First-principles data

Ni13Pd3B (R-3m) by r2SCAN → bulk modulus B0 201 GPa
cubic mercury pyroantimonate (Fd-3m) by SCAN → formation energy -1.09 eV per atom
cubic LiTaIrIn intermetallic (F-43m) by r2SCAN → volumetric mass density 13.04 g/cm^3, cohesion energy 5.26 eV per atom
orthorhombic Cs10Mg7Zn3As10 (cesium magnesium zinc arsenide) (C222), (001) facet by band alignment in G0W0 (on r2SCAN's bands) → G0W0 ionization potential 2.12 eV, electron affinity χ of the lowest-energy surface from G_0W_0 0.15 eV
tetragonal GaNaGeSe4 (I-4) by r2SCAN+rVV10 → formation energy -0.70 eV per atom
monoclinic AlCaNaTeO6 (P2_1) by r2SCAN+rVV10 → average volume per atom 10.6 Å³/atom
monoclinic barium diselenide (C2/c) by r2SCAN+rVV10 → formation energy -1.63 eV per atom
monoclinic BeBaGeO4 (P2_1/c), (11-1) facet by r2SCAN → surface energy 0.86 J m-2
tetragonal La23CmCu24Bi32 (I-4) by r2SCAN+rVV10 (remark: with spin-orbit coupling) → energy above the convex hull of competing phases 32 meV per atom
α-argentic fluoride (Pbca), (100) facet by r2SCAN+rVV10 → surface energy 0.38 J m-2
hexagonal AuW2N3 (gold tungsten nitride) (P-6m2) by a learned potential, on a structure that the potential relaxed and DFT didn't → equilibrium volume V0 from ML force field relaxation only (no DFT relaxation) 11.18 Å³/atom, MLFF formation energy E_form of the MLFF-optimised structure without DFT re-optimisation -0.204 eV per atom, ML-potential decomposition energy (negative if stable, structure relaxed by the potential and not by DFT) 109 meV per atom
tetragonal W2Al intermetallic (P4/nmm) by r2SCAN → formation energy -0.06 eV per atom
tetragonal HfPd2Zn2 intermetallic (I4/mmm) by PBEsol → volumetric mass density 11.20 g/cm^3, energy above the convex hull of competing phases 29 meV per atom, density of states at the Fermi level 0.26 per eV per atom
tetragonal Sr23O26 (P4/mmm) by r2SCAN (remark: the magnetic order is undecided) → magnetization M 0.04 μB/atom
Mg2Sc3S5 (I4/mmm) by r2SCAN+rVV10 → magnetization M 0.00 μB/atom
akimotoite (magnesium metasilicate), substitutional F on the O site by the study of a defect in HSE06 (with r2SCAN's lattice and size correction) → EC − ED of the dopant (HSE06) 1.26 eV, HSE06 defect acceptor level above the VBM 6.88 eV, deepest defect level from the nearest band edge (HSE06) 1.26 eV
orthorhombic VSbO3 (Pnma) by HSE06 → theoretical minimum direct band gap 1.58 eV
PbBi2O4 (R-3m) by optB86b-vdW → energy of exfoliation 22.3 meV/Å^2
monoclinic Zr4W3Mo3Re2 intermetallic (C2/m) by r2SCAN → volumetric mass density 12.03 g/cm^3, energy above the convex hull of competing phases 0 meV per atom, cohesion energy 6.78 eV per atom, density of states at the Fermi level 0.43 per eV per atom
tetragonal LuRh2B2 (lutetium rhodium boride) (I4/mmm) by r2SCAN → formation energy -0.74 eV per atom
3R-niobium(IV) sulfide (R3m) by r2SCAN+rVV10 → largest atomic magnetic moment 0.43 Bohr magnetons, saturation magnetisation μ_0M_s 0.00 T, energy advantage of parallel spin alignment over the best alternative arrangement -9 meV per magnetic atom
BiAsO4 (P21/m) by r2SCAN+rVV10 → average volume per atom 14.4 Å³/atom; vs measured: BiAsO4 (P21/c): volume 13.35 Å³/atom (diffraction)
rhombohedral Eu6TeO12 (R-3), (0001) facet by r2SCAN → VBM depth below vacuum 5.41 eV
cubic Sr3Ru4Sn13 intermetallic (Pm-3n) by r2SCAN → magnetization M 0.00 μB/atom
hexagonal AgNb3S6 (silver niobium sulfide) (P6_3/mcm) by r2SCAN → formation energy -1.12 eV per atom
monoclinic Zr2Ta2C3 (zirconium tantalum carbide) (C2/m), (001) facet by RPA, on RPBE's structures → ΔE_ads of CO at the RPA level -2.47 eV
hexagonal LiThCu4 intermetallic (P6_3mc), (11-22) facet by r2SCAN → surface energy 1.43 J m-2
defect chalcopyrite zinc gallium telluride (I-4), (100) facet by r2SCAN+rVV10 → surface energy 0.55 J m-2
CaLaAlO4 (I4mm) by r2SCAN → volumetric mass density 5.30 g/cm^3, energy above the convex hull of competing phases 29 meV per atom, cohesion energy 6.47 eV per atom
Y5Si3 (P63/mcm), (10-12) surface by r2SCAN → surface energy 1.18 J m-2
tetragonal Mg3In2Sn3As8 (magnesium indium tin arsenide) (P-42m) by r2SCAN+rVV10 → bulk modulus B0 55 GPa
cubic Al4CuGe4P7 (F-43m) by r2SCAN+rVV10 → average volume per atom 20.5 Å³/atom